Calculations on Cd1 Fe1 S1 Te1 (space group Pmmm, #47) with PBEsol yield a formation energy of 0.02 eV atom⁻¹.
Calculations on Ga1 N2 O8 Sc1 (space group P-4, #81) with HSE06 yield a calculated energy gap of 6.02 eV.
Calculations on MgNiTi2O6 (space group R3) (at 2.5 GPa) with PBEsol yield a V/N of 9.9 A^3/atom.
With PBE, we obtain for Ge1 Hf1 O6 Zn2 (space group R-3, #148) (on the lattice of Zn2HfSnO6) a calculated energy gap of 2.44 eV.
With PBE+D3(BJ), we obtain for ordered SnS1.25Te0.75 (space group Cm, #8) a formation energy of -0.33 eV atom⁻¹.
Calculations on Ag1 Cu1 Hg1 I4 (space group P222, #16) with GFN1-xTB (tight binding) yield a bulk elastic modulus of 17 GPa.
With SevenNet-l3i5 (machine-learned potential), we obtain for Mo3Co (space group Cmmm) a GH of 58.13 GPa, a polycrystalline Young's modulus (Hill) of 162.1 GPa, a Poisson's ratio (Voigt–Reuss–Hill average) of 0.394, a polycrystalline longitudinal elastic wave velocity vl of 5.826 km s⁻¹, a vt (polycrystal) of 2.433 km s⁻¹ and a Debye temperature from elastic wave velocities of 334.8 K.
Calculations on Co2 Si2 Ti1 V1 (space group P2_1/m, #11) (+1% biaxial strain in the (001) plane) with LDA yield a V/N of 12.0 A^3/atom.
With r²SCAN, we obtain for GdRh3B (space group Pm-3m) (-2.4% uniaxial strain along [001]) a density of states N(E) averaged over approximately EF ± 0.2 eV of 0.485 states/eV per atom, a spin polarization near EF of 13.57 % and a maximum site-projected spin moment of 6.831 μB.
With PBE, we obtain for AuAlO2 (space group R-3m) (at 3 GPa) a V/N of 11.1 A^3/atom.
Calculations on Ag3 Cd1 Ni1 Se4 (space group P-43m, #215) (spins alternating (001) planes) with RPBE yield a magnetic moment of 0.00 μB per atom.
With PBEsol, we obtain for Ba1 O3 Sr2 (space group P-3m1, #164) (P3m1 order with 17% unlike pairs) a calculated energy gap of 2.36 eV.
With SevenNet-0 (machine-learned potential), we obtain for tantalum pentoxide (space group Cm, #8) (-1.6% uniaxial strain along [001]) a V/N of 13.1 A^3/atom. Experimentally, unstrained Ta2O5 (Pmmm) has a volume of 12.73 Å³/atom (diffraction).
Calculations on wurtzite AlN (space group P63mc) with r²SCAN yield a static dielectric constant ε0 of 8.2. Experiment gives AlN (P63mc) a static permittivity of 8.5 (2H).
Calculations on Hf1 O6 Pb2 Zr1 (space group I4/m, #87) with PBE yield a crystal density of 9.065 g/cc, an average distance from each atom to its closest neighbor of 2.209 Å, a unit cell dimension a of 5.834 Å, a c lattice constant of 8.398 Å and an average distance from the Pb site to its 8 nearest neighbors of 2.793 Å.
With PBE, we obtain for Fe1 Nd1 Si1 (space group P4/nmm, #129) (-3% biaxial strain in the (001) plane) a magnetic moment of 1.05 μB per atom. As measured, unstrained Fe1 Nd1 Si1 (PbFCl type, P4/nmm) has a saturation moment per atom of 0.467 μB.
Calculations on Ag6 C1 Te1 (space group P-6m2, #187) with PET-OMAD-S (machine-learned potential) yield a lowest zone-centre optic mode frequency (negative when imaginary) of -238.2 cm⁻¹.
With MACE-MPA-0 (machine-learned potential), we obtain for Co1 Fe3 Mn1 Ni1 (space group P4mm, #99) a C44 of 115.6 GPa, a Poisson's ratio (Voigt–Reuss–Hill average) of 0.288, a polycrystalline longitudinal elastic wave velocity vl of 5.352 km s⁻¹, a vt (polycrystal) of 2.920 km s⁻¹ and a Debye temperature from elastic wave velocities of 431.7 K.
Calculations on As1 Ba2 O6 Ta1 (space group Pmm2, #25) with PBEsol yield a formation energy of -2.61 eV atom⁻¹.
Calculations on Bi1 Cl2 Pr1 Te2 (space group P4mm, #99) with r²SCAN yield a magnetic moment of 0.33 μB per atom.
Calculations on Cd2 Fe9 Sm1 (space group P4/mbm, #127) with PBE yield a V/N of 14.9 A^3/atom.
With r²SCAN, we obtain for gamma-Ca2SiO4 (space group Pnma) (-4.5% biaxial strain in the (001) plane, other dimensions held) a hole effective mass (harmonic mean over directions) of 3.266 mₑ, an elastic strain energy of 43.92 meV atom⁻¹ and an average of the two in-plane principal stresses (tension taken as positive) of -12.09 GPa.
With SevenNet-0 (machine-learned potential), we obtain for C1 N3 Nb4 (space group P-3m1, #164) (+1.5% uniaxial strain along [0001], other dimensions held) an elastic strain energy of 3.751 meV atom⁻¹ and a uniaxial stress (tension positive) of 6.817 GPa.
Calculations on Mg1 O6 Pb1 Zr2 (space group P4/mmm, #123) with SCAN yield a calculated energy gap of 2.16 eV.